DFT results

InAlSe2 in I4/mcm / DFT (r2SCAN) / net moment: 0.0 μB/atom
YBiO4 in I41/amd / r²SCAN+rVV10 / net moment: 0.0 μB/atom
LiReNiAl3 in P4mm / r²SCAN+rVV10 / net moment: 0.0 μB/atom
Na3NiH5 in Cmcm / DFT (r2SCAN) / net moment: 0.0 μB/atom
Li2AlON in P63mc / DFT (r2SCAN) / net moment: 0.0 μB/atom
LiPbBr3 in R3c / r²SCAN+rVV10 / net moment: 0.0 μB/atom
La(OH)2Br in P21/m / DFT (r2SCAN) / net moment: 0.0 μB/atom
Mn2Co2NiSb2 in P-4m2 / DFT (r2SCAN) / net moment: 1.5 μB/atom
CuFe2S6 in P21/c / r²SCAN+rVV10 (remark: the magnetic order is undecided) / net moment: 0.0 μB/atom
half-Heusler NbRhSn / r²SCAN+rVV10 / net moment: 0.0 μB/atom
LaIr3Si2 in P6/mmm / r²SCAN+rVV10 / net moment: 0.0 μB/atom
lead(IV) oxide in P42/nmc / HSE06+D3 / net moment: 0.0 μB/atom
BaNiSn in Pnma / DFT (r2SCAN) / net moment: 0.0 μB/atom
Heusler Ni2MnGe in Fm-3m / DFT-PBE / net moment: 1.0 μB/atom
MgB2C2 in R-3m / optB86b-vdW / net moment: 0.0 μB/atom
Ba4CuGaSi2 in Cm / DFT (r2SCAN) / net moment: 0.0 μB/atom
Be9Te6Se2Br2 in P-4m2 / r²SCAN+rVV10 / net moment: 0.0 μB/atom
antiperovskite La3InO / DFT (r2SCAN) (remark: the magnetic order is undecided) / net moment: 0.0 μB/atom
KTaN2 in P4/nmm / DFT (r2SCAN) / net moment: 0.0 μB/atom
CaPtAl4Si2 in P-3m1 / DFT-PBEsol / net moment: 0.0 μB/atom
Ca3PBrCl2 in P4/mmm / DFT (r2SCAN) / net moment: 0.0 μB/atom
cadmium orthosilicate in Fddd / r²SCAN+rVV10 / net moment: 0.0 μB/atom
thorium nitride chloride in P4/nmm / r²SCAN+rVV10 / net moment: 0.0 μB/atom
NiSbSe in P213 / r²SCAN+rVV10 / net moment: 0.0 μB/atom
Ba2CoWO6 in Fm-3m / r²SCAN+U / net moment: 0.0 μB/atom; vs lab value: saturation moment per atom 0.21 μB (in a saturating field, 1.6 K, pulsed-field magnetization)
LaThPbSb in Pmm2 / DFT-PBEsol / net moment: 0.0 μB/atom
Sr2Ir5B4 in Fmmm / DFT (r2SCAN) / net moment: 0.0 μB/atom
LaGa2 in P4/nmm / DFT-PBE / net moment: 0.0 μB/atom
barium metaniobate in Pbam / r²SCAN+rVV10 / net moment: 0.0 μB/atom
BaAg5 in P6/mmm / DFT-PBE / net moment: 0.0 μB/atom
Zr2ON2 in C2/m / DFT (r2SCAN) / net moment: 0.0 μB/atom
AcMgNi4 in F-43m / DFT (r2SCAN) / net moment: 0.1 μB/atom